DFT results

Calculations on In₉Al₂GaTe₃Se₉ [P31m] with PBE+D3(BJ) yield a ΔE_f of -0.43 eV/atom. Calculations on In substituting for Pb in TiPb2S6 [P-3m1] (1 in 8) with DFT-r2SCAN (remark: doubtful: it includes the strain energy of another functional's geometry) yield a substitution energy of -0.45 eV. With DFT-PBEsol, we obtain for Co₂NiPt₂CuAl₆ [Pmm2] a mean density of states in a window of roughly ±0.4 eV centred on E_F of 0.362 states/eV per atom, a near-E_F spin polarization of 9.94 %, a maximum atom-resolved spin moment of 0.598 Bohr magnetons and an energy of mixing ΔE_mix (reference states: Co₂Ni₃CuAl₆ and Co₂Pt₃CuAl₆, both in space group Pmm2) of 3.180 meV atom⁻¹. Calculations on a neutral Ru-site vacancy (10-fold site) in Ru₃Ga₄ [P1̄] (Ga-rich limit, 35-atom supercell) with DFT-PBEsol yield an energy of formation of 0.78 eV. With DFT-PBE, we obtain for the (110) surface of TaWMo [Fmm2] (5.3 Å film) a surface energy σ of 3.09 J/m2. With DFT (LDA), we obtain for VTaGeSi₃ [P4mm] a mean density of states in a window of roughly ±0.4 eV centred on E_F of 0.362 states/eV per atom. Calculations on AgTcO4 [I41/a] with DFT (LDA) yield an a of 5.137 Å and a unit-cell edge length c of 11.06 Å. In experiments on it, a = 5.303, c = 11.81 Å (100 K, diffraction). With PET-OMAD-S+D3(BJ) (machine-learned potential), we obtain for a sheet of HfSSe [P3m1] (1 layer) a ΔE_f of -1.35 eV/atom.